Computed values

Experimentally, Cd0.25Zn0.75S (alloy, P63mc) has a band gap of 3.2 eV (film, optical absorption). Calculations on As substituting for S (next to 2 Cd and 2 Zn) in CdZn3S4 (P-4m2) (12.5% As) with r2SCAN0 (remark: doubtful) yield a theoretical maximum gap around the Fermi energy of 2.080 eV, a net magnetic moment of the simulation cell (spin only) of 0.333 μ_B and a highest spin magnetic moment among all atomic sites of 0.113 μ_B.
Calculations on a neutral Ba-on-Na antisite (11-fold site) in Na4BaAs2 (R-3m) (28-atom cell) with HSE06 hybrid DFT yield a theoretical maximum gap around the Fermi energy of 1.210 eV and a theoretical ε(lowest unoccupied) − ε(highest occupied) of 0.000 eV.
Calculations on Ba_Cs in CsCu2P2Rb3 (Pm, No. 6) (1 of 4 replaced) with DFT-LDA yield a theoretical maximum gap around the Fermi energy of 0.854 eV and a theoretical ε(lowest unoccupied) − ε(highest occupied) of 0.000 eV.
With SOGGA11-X, we obtain for P_Se (site 1 of 2) in Mg3Se2Te (Cc, No. 9) (1 of 16 replaced) (remark: doubtful) a theoretical maximum gap around the Fermi energy of 2.755 eV.
Calculations on Pb3S5Zn2 (Cm, No. 8) with HLE16 yield a theoretical maximum gap around the Fermi energy of 2.191 eV and a theoretical ε(lowest unoccupied) − ε(highest occupied) of 2.191 eV.
With HSE06 hybrid DFT, we obtain for a freestanding sheet of InSiTe3 a theoretical maximum gap around the Fermi energy of 1.525 eV and a theoretical ε(lowest unoccupied) − ε(highest occupied) of 1.525 eV.
Calculations on Se substituting for I (site 1 of 2) in S4O15I2 (P1) (25% Se) with DFT-LDA yield a theoretical maximum gap around the Fermi energy of 1.829 eV and a theoretical ε(lowest unoccupied) − ε(highest occupied) of 0.416 eV.
With r2SCAN-L, we obtain for C_O (5-fold site) in Sr2PbO4-type Cd2O4Sn (1 of 16 replaced) a theoretical maximum gap around the Fermi energy of 0.310 eV and a theoretical ε(lowest unoccupied) − ε(highest occupied) of 0.310 eV.
With DD-RSH-CAM, we obtain for neutral O_i in Na4O4Ti (P-1, No. 2) (36 atoms per supercell) a theoretical maximum gap around the Fermi energy of 7.451 eV and a theoretical ε(lowest unoccupied) − ε(highest occupied) of 7.451 eV.
Calculations on Ru_Ir in BiGaIr2Nb2 (Fdd2, No. 43) (1 of 8 replaced) with r2SCAN meta-GGA yield a theoretical maximum gap around the Fermi energy of 0.574 eV and a theoretical ε(lowest unoccupied) − ε(highest occupied) of 0.000 eV.
With GAM, we obtain for neutral Sb_In (site 3 of 5) in GaIn5P4Sb2 (Cm, No. 8) (36 atoms per supercell) a theoretical maximum gap around the Fermi energy of 0.263 eV and a theoretical ε(lowest unoccupied) − ε(highest occupied) of 0.263 eV.
Experimentally, undoped AlP (F-43m) has a band gap of 2.45 eV (300 K). With DFT-LDA, we obtain for Mo_Al in zinc-blende AlP (1 of 27 replaced) (remark: doubtful: the moment doesn't fit the electron count, so bands are partly filled on this k-mesh) a theoretical maximum gap around the Fermi energy of 0.864 eV and a theoretical ε(lowest unoccupied) − ε(highest occupied) of 0.000 eV.
With DD-RSH-CAM, we obtain for BaCoH6K (F-43m, No. 216) a theoretical maximum gap around the Fermi energy of 6.535 eV and a theoretical ε(lowest unoccupied) − ε(highest occupied) of 6.535 eV.
Calculations on neutral S_Sn in PtS7Sn3Te (R3m, No. 160) (24 atoms per supercell) with r2SCANh+SOC yield a theoretical maximum gap around the Fermi energy of 1.096 eV and a theoretical ε(lowest unoccupied) − ε(highest occupied) of 1.096 eV.
Calculations on AgNaO (Cmme, No. 67) with vdW-DF-cx yield a theoretical maximum gap around the Fermi energy of 0.980 eV and a theoretical ε(lowest unoccupied) − ε(highest occupied) of 0.980 eV.
Calculations on Ag_Bi in tetragonal zircon BiO4V (1 of 8 replaced) with GW (G0W0 from PBE) yield a theoretical maximum gap around the Fermi energy of 2.520 eV and a theoretical ε(lowest unoccupied) − ε(highest occupied) of 1.442 eV.
Calculations on Te substituting for Br (site 2 of 2) in Cs4HClBr2 (P2/m) (1 in 8) with HSE06 hybrid DFT yield a theoretical maximum gap around the Fermi energy of 3.038 eV, a theoretical ε(lowest unoccupied) − ε(highest occupied) of 1.001 eV and a net magnetic moment of the simulation cell (spin only) of 1 μ_B.
With HSE06 hybrid DFT, we obtain for a neutral Cs interstitial in Cs2SnCl4Br2 (I4/mmm) (36-atom cell) (remark: doubtful: the moment doesn't fit the electron count, so bands are partly filled on this k-mesh) a theoretical maximum gap around the Fermi energy of 2.811 eV, a theoretical ε(lowest unoccupied) − ε(highest occupied) of 0.000 eV, a net magnetic moment of the simulation cell (spin only) of 0.750 μ_B and a highest spin magnetic moment among all atomic sites of 0.108 μ_B.
Calculations on Zr_Hf in BaHf2O6Pb (Amm2, No. 38) (1 of 6 replaced) with r2SCAN+rVV10 yield a theoretical maximum gap around the Fermi energy of 4.206 eV and a theoretical ε(lowest unoccupied) − ε(highest occupied) of 4.206 eV.
Calculations on a freestanding sheet of Sb2Se3 with HSE06 hybrid DFT yield a theoretical maximum gap around the Fermi energy of 1.698 eV and a theoretical ε(lowest unoccupied) − ε(highest occupied) of 1.698 eV.
Calculations on a neutral F interstitial in KNa2P (Pmmn) (32-atom cell) with r2SCAN+rVV10 yield a theoretical maximum gap around the Fermi energy of 0.755 eV and a theoretical ε(lowest unoccupied) − ε(highest occupied) of 0.000 eV.
Calculations on As_Te (next to 1 Ag and 3 Mn) in AgMnNaTe2 (P3m1, No. 156) (1 of 12 replaced) with HSE06 hybrid DFT (remark: not the ground state) yield a theoretical maximum gap around the Fermi energy of 1.237 eV, a theoretical ε(lowest unoccupied) − ε(highest occupied) of 0.000 eV, a net magnetic moment of the simulation cell (spin only) of 29 μ_B and a highest spin magnetic moment among all atomic sites of 4.493 μ_B.
When undoped MgO4W (P2/c) is measured, the band gap is 4.95 eV (77 K, excitation threshold of thermally stimulated luminescence). With DD-PBE0, we obtain for Br_O (next to 1 W) in wolframite-type MgO4W (P2/c, No. 13) (1 of 16 replaced) (remark: doubtful) a theoretical maximum gap around the Fermi energy of 2.708 eV.
With HSE06 hybrid DFT, we obtain for neutral Cd_Mg (site 1 of 3) in CdMg6S8Zn (P4/mmm, No. 123) (32 atoms per supercell) a theoretical maximum gap around the Fermi energy of 1.239 eV and a theoretical ε(lowest unoccupied) − ε(highest occupied) of 1.239 eV.